DFT results

zinc-blende GaN [F-43m], -2.4% uniaxial strain along [110], other dimensions held
functional: GW (G0W0 from PBEsol)
calculated direct gap E<sub>g</sub>,dir: 2.985 eV
experimental value: unstrained GaN (zincblende, F-43m): band gap = 3.3 eV (0 K)

WMo<sub>4</sub>Ni [P3m1, #156]
functional: BEEF-vdW
remark: doubtful: it includes the strain energy of another functional's geometry
formation energy: 0.37 eV atom⁻¹

Bi<sub>2</sub>Si<sub>3</sub>O<sub>9</sub> [P6<sub>3</sub>/m, #176], -2.4% strain applied along the [1-100] axis
functional: DFT-r2SCAN
hole eff. mass (directional harmonic avg.): 1.908 mₑ
strain energy: 3.513 meV per atom
uniaxial stress (+ tensile, − compressive): -3.227 GPa

CaMgC<sub>2</sub>N<sub>4</sub> [R-3m, #166]
functional: DFT-PBEsol
volume per atom: 12.5 Å^3/atom

Ni4Au5 [I4/mmm]
functional: DFT-PBEsol
electronic DOS in a window of about ±0.2 eV centered on the Fermi energy: 1.230 states/eV per atom
maximum local spin moment: 0.242 Bohr magnetons

PbAl<sub>2</sub>ZrO<sub>6</sub> [Amm2, #38]
functional: TASK
electron effective mass: 2.43 mₑ

AgP<sub>3</sub>O<sub>8</sub> [C2/m, #12]
functional: TPSS
hole eff. mass (directional harmonic avg.): 5.470 mₑ

NbFeIrNi [Pmmm], spins 120° spiral
functional: DFT-PBEsol
average nearest-neighbor distance ⟨d<sub>NN</sub>⟩: 2.621 Å

copper germanium sulphide [Cm, #8]
functional: HSE12
calculated electronic band gap: 0.00 eV
experimental value: Cu2GeS3 (Cc): band gap = 1.59 eV (exciton photoluminescence)

Ag<sub>2</sub>CaSiS<sub>4</sub> [Pmn2<sub>1</sub>, #31], -1.5% biaxial strain parallel to (001)
functional: DFT-r2SCAN
volume per atom: 22.9 Å^3/atom

Nb<sub>2</sub>Rh<sub>2</sub>AlSb [I-42d, #122]
functional: PET-OMAD-S (machine-learned potential)
elastic stiffness constant C<sub>44</sub>: 83.70 GPa
Poisson's ratio (Hill): 0.299
isotropic aggregate V<sub>P</sub>: 5.923 km/s
transverse wave speed c<sub>T</sub> in a polycrystalline solid: 3.170 km/s
Debye temperature from elastic constants: 399.5 K

TiPtGe [P4/nmm, #129]
functional: rMS-RPBEl
formation energy: -0.61 eV atom⁻¹